{"formula": "PbAl₂O₅", "sg": "Cmcm, orthorhombic", "xc": "the RPA on formation and cohesion (on r²SCAN's orbitals)", "cohesive energy in the random-phase approximation [eV/atom]": 5.07, "ACFDT-RPA formation energy [eV/atom]": -2.36}
{"formula": "Li₃AgCl₄", "sg": "Pmn2₁, orthorhombic", "xc": "HSE06 hybrid DFT", "computed E_g^dir [eV]": 5.20, "computed band gap with SOC [eV]": 5.16}
{"formula": "Hf₂Ta₂Al₃", "sg": "P6/mmm, hexagonal", "xc": "r2SCAN meta-GGA", "bulk modulus B_0 [GPa]": 151}
{"formula": "rock-salt NaF", "sg": "Fm-3m", "experimental value": "density = 2.79 g/cm³ (villiaumite, cubic), cohesive energy = 3.97 eV per atom (with the zero-point energy taken out)", "xc": "r2SCAN meta-GGA", "theoretical density [g/cm³]": 2.88, "E_coh per atom [eV/atom]": 3.93}
{"formula": "CePa₂O₇", "sg": "R3̄m, rhombohedral", "xc": "HSE06 hybrid DFT", "computed energy band gap [eV]": 3.1}
{"formula": "Sc₃Co₂", "sg": "C2/m, monoclinic", "xc": "DFT (PBEsol)", "bulk modulus B_0 [GPa]": 92}
{"formula": "Mn₃Zn₅", "sg": "Cmmm, orthorhombic", "xc": "derived from the RPA on formation and cohesion (on r²SCAN's orbitals)", "RPA formation energy of the compound per Zn atom [eV]": -0.09}
{"formula": "TaMoO₅", "sg": "C2/c, monoclinic", "xc": "r²SCAN+U", "theoretical density [g/cm³]": 6.98, "formation energy with respect to competing phases [meV per atom]": 58}